formula & space group & case & method & remark & result & experimental value \\
\hline
Al4PS3Cl3 & R-3m & - & r2SCAN+rVV10 & - & net spin moment 0.00 Bohr magnetons per atom & - \\
α-BaCu2Se2 & - & - & HSE06+D3 & - & calculated energy band gap 1.70 eV & band gap 1.8 eV (powder, 295 K, diffuse reflectance) \\
platinum rhenium nitride PtReN2 & P6_3/mmc & - & PBEsol & - & mean atomic volume 11.0 A^3/atom & - \\
KB4CN3 & P6_3/mmc & - & r²SCAN & - & mean atomic volume 13.4 A^3/atom & - \\
chromium germanium carbide & R-3m & neutral missing Ge atom, Ge-rich & r²SCAN & - & defect formation enthalpy ΔHf 1.18 eV & - \\
Na2TeO2F4 & P42/mnm & - & HSE06 & - & calculated minimum direct energy gap 5.09 eV; calculated band gap including spin-orbit coupling 4.71 eV & - \\
magnesium zinc beryllium telluride Mg2ZnBeTe4 & Pc & - & derived from a search for surface states (r2SCAN+rVV10) & may differ on a face or cut of like energy & semilocal Eg(surface)/Eg(bulk) 92 % & - \\
Al5As3S3 & Pc & (010) surface & r2SCAN+rVV10 & - & IP 6.03 eV & - \\
yttrium beryllium telluride Y2BeTe4 & Pnma & - & HSE06 & - & calculated energy band gap 1.87 eV & - \\
strontium manganite & R-3m & - & HSE06 & - & calculated minimum direct energy gap 3.75 eV; theoretical density 5.37 g/cm3; E_compound − E_competing phases 13 meV per atom & SrMnO3 (4H hexagonal perovskite, P63/mmc): band gap 2.5 eV (film, UV-Vis transmission) \\
tantalum zinc nitride Ta3Zn2N2 & P6_3/mmc & - & r²SCAN & - & ΔEf -0.63 eV atom⁻¹ & - \\
thallium copper zinc sulfide TlCuZn12S14 & P1 & - & r2SCANh & - & calculated band gap including spin-orbit coupling 1.80 eV & - \\